Computed values

BaYAgCuO₅ (P4mm), -1% biaxial strain in the (001) plane; PET-OMat-S (machine-learned potential); total energy per atom referenced to zero strain 2.080 meV/atom; average in-plane stress (tensile positive) -2.350 GPa
NbMo₂ (P3̄m1); PET-OMAD-S (machine-learned potential); lowest optical phonon frequency at Γ (imaginary shown as negative) 189.4 cm⁻¹
CaCd₂P₂ (P3̄m1); PBEsol; theoretical bandgap 0.89 eV [expt.: band gap = 1.58 eV (powder, photoluminescence)]
ordered WS₁.₅Se₀.₅ (Pmm2), +2% uniaxial strain along [001], other dimensions held; GFN1-xTB (tight binding); total energy per atom referenced to zero strain 4.139 meV/atom; σ (uniaxial, tension positive) 3.698 GPa
Ba₃SnS₅ (I4/mcm), +1% biaxial strain in the (001) plane; PBEsol; theoretical bandgap 1.59 eV
germanium dioxide (C2/c); PBEsol; V/N 13.3 Å3/atom [expt.: GeO2 (P42/mnm): volume = 9.23 Å³/atom (diffraction)]
molybdenum disulfide, 2D form, -1.2% biaxial strain in its plane; HSE06@PBE; theoretical direct gap Eg,dir 2.323 eV
delta-tungsten mononitride, +0.8% uniaxial strain along [1-100]; AM05; DOS within ~0.2 eV of EF 0.513 states/eV per atom; mean Fermi speed 7.042 10⁵ m/s
TaNbO5 (Immm); AM05; V/N 13.8 Å3/atom
GeSc₂SeTe₃ (Imm2), -2.4% biaxial strain in the (001) plane; PBE; total energy per atom referenced to zero strain 13.55 meV/atom; average in-plane stress (tensile positive) -3.326 GPa
Sb₂AlFeO₆ (Pmm2), on the lattice of Sb2RuFeO6; PBEsol; average nearest-neighbor distance ⟨dNN⟩ 1.928 Å; average distance from the Al site to its 5 nearest neighbors 1.890 Å
PbAl₂ZrO₆ (P4/mmm), on the lattice of BaAl2ZrO6; LDA; theoretical bandgap 1.87 eV